Computed values

With DFT-r2SCAN, we obtain for Zr5W [C2/m] a mean distance d_avg of the 8 nearest atoms from the W site of 2.863 Å. With DFT-HSE06, we obtain for KNaSn2Bi2 [P4mm] a B0 of 19 GPa. Calculations on Al3InO4Cl4 [Fmm2] with SevenNet-0+D3(BJ) (machine-learned potential) yield a volume per atom of 16.4 Å³ per atom. Calculations on rhombohedral LaAlO3 [R-3c] (-4.5% biaxial strain in the (0001) plane) with MACE-MPA-0 (machine-learned potential) yield a volume per atom of 10.4 Å³ per atom. In the lab, unstrained LaAlO3 (R-3c) shows a volume of 10.85 Å³/atom (diffraction). With r²SCAN+rVV10, we obtain for ordered Sn0.5Si0.5P [Cm] a formation enthalpy of -0.05 eV atom⁻¹. With rVV10, we obtain for ZrNbSe4 [P2/m] a B0 of 40 GPa. Calculations on Nb11Os [Immm] (at 12 GPa) with DFT-r2SCAN yield a volume per atom of 16.6 Å³ per atom. Calculations on MgRhNiIn [F-43m] with DFT-r2SCAN (remark: without LO-TO splitting) yield a highest optical phonon frequency at Γ of 284 1/cm. With revTPSS, we obtain for CaLa2SiN [P4/mmm] (remark: doubtful: it includes the strain energy of another functional's geometry) a formation enthalpy of -0.85 eV atom⁻¹. With DFT-r2SCAN, we obtain for Al5AsSb4 [I-4] (at 1 GPa) a cell length a of 9.558 Å, a cell parameter along the c axis of 6.048 Å, a ρ_calc of 4.189 g/cc, an average nearest-neighbor distance ⟨dNN⟩ of 2.562 Å, a shortest center-to-vertex distance in the Sb coordination polyhedron of 2.651 Å and a longest center-to-vertex distance in the Sb coordination polyhedron of 2.663 Å. With DFT-r2SCAN, we obtain for InAlB2N4 [Pm] a hole effective mass (harmonic mean over directions) of 0.697 m₀. With DFT-PBEsol, we obtain for RbBiTe2 [R-3m] a calculated bandgap energy of 1.03 eV.